BeCdSnGeP4 in I-4
functional: DFT (PBEsol)
atomic volume: 21 Å³ per atom

Sc2MnPt9 in I4/mmm, I4/mmm-type order, 67% pairs of dissimilar atoms
functional: DFT (PBEsol)
remark: not the ground state
atomic volume: 15 Å³ per atom

Cd2HgO3 in C2/m
functional: MACE-MPA-0 (machine-learned potential)
atomic volume: 14 Å³ per atom

ScCrO4 in I41/amd, started as I41/amd
functional: MACE-MPA-0 (machine-learned potential)
atomic volume: 12 Å³ per atom

Sr2InBi5 in I4/mmm
functional: vdW-DF2
atomic volume: 37 Å³ per atom

Fe6TlGe in P4/mmm
functional: DFT (PBEsol)
atomic volume: 13 Å³ per atom

CdHgZn4S6 in P3m1
functional: r2SCAN meta-GGA
atomic volume: 21 Å³ per atom

C18H8N4Te2 in C2/m, biaxially strained by -2% in the (001) plane
functional: HSE06+D3(BJ)
atomic volume: 10 Å³ per atom

Ti4Pd4Cu4Ga2AlIn in I-42m
functional: r2SCAN meta-GGA
atomic volume: 15 Å³ per atom

Mg2LuSbO6 in C2/m
functional: DFT (PBEsol)
atomic volume: 12 Å³ per atom

YMn2SnSi in I4mm
functional: PET-OMat-S (machine-learned potential)
atomic volume: 18 Å³ per atom

CoPtCuAl6 in P4mm
functional: r2SCAN meta-GGA
atomic volume: 16 Å³ per atom

CdZnSSe in P63mc
functional: vdW-DF-C09
atomic volume: 24 Å³ per atom

cobalt monoboride (CoB) in I41/amd, biaxially strained by -1% in the (001) plane
functional: DFT (PBEsol)
atomic volume: 8 Å³ per atom
experiment: unstrained CoB (Pnma): volume = 7.86 Å³/atom (diffraction)

α-ZrCr2
functional: DFT (PBEsol)
atomic volume: 15 Å³ per atom
experiment: volume = 15.65 Å³/atom (diffraction)

CH3Cl in Cmc21
functional: r2SCAN+rVV10
atomic volume: 11 Å³ per atom

Cu2GeSSe2 in Cmc21
functional: PET-MAD-S 1.6 (machine-learned potential)
atomic volume: 20 Å³ per atom

WCo2Zn in P4/mmm
functional: DFT (PBEsol)
atomic volume: 12 Å³ per atom

Ti5SnSi2 in I4/mcm
functional: DFT (PBEsol)
atomic volume: 16 Å³ per atom

NiAgCuAl5 in P3m1
functional: OFR2
atomic volume: 15 Å³ per atom

tantalum diselenide (TaSe2) in Fmm2
functional: r2SCAN+D3(BJ)-ATM
atomic volume: 23 Å³ per atom
experiment: TaSe2 (P63/mmc): volume = 21.75 Å³/atom (diffraction)

MnAl6 in Cmcm, -0.75% axial strain in the [001] direction
functional: DFT (PBEsol)
atomic volume: 15 Å³ per atom

Rb2CsNbO4 in I-42m
functional: DFT (PBEsol)
atomic volume: 24 Å³ per atom

GeSb2Se2Te2 in R-3m, pressurized to 0.5 GPa
functional: MACE-MPA-0 (machine-learned potential)
atomic volume: 27 Å³ per atom

In2Ga3P5 in Cm, +2.4% uniaxial strain along [010]
functional: GFN1-xTB (tight binding)
atomic volume: 24 Å³ per atom

LaTaN2O in Fmmm, biaxially strained by +0.75% in the (001) plane
functional: PET-MAD-S 1.6+D3(BJ) (machine-learned potential)
atomic volume: 13 Å³ per atom

PbCd2SnS4 in Pmmm
functional: r2SCAN meta-GGA
atomic volume: 23 Å³ per atom

Sr4As2ClBr in Imma
functional: r2SCAN meta-GGA
atomic volume: 32 Å³ per atom

InB2NSb2 in P3m1
functional: HSE06 hybrid DFT
atomic volume: 17 Å³ per atom

SrMg2P2O8 in P-3
functional: HSE06 hybrid DFT
atomic volume: 14 Å³ per atom

RuPt2PdSi4 in Pm
functional: SevenNet-l3i5 (machine-learned potential)
atomic volume: 15 Å³ per atom

Sr4Rh2Au2CN in I4/mmm
functional: DFT (PBEsol)
atomic volume: 22 Å³ per atom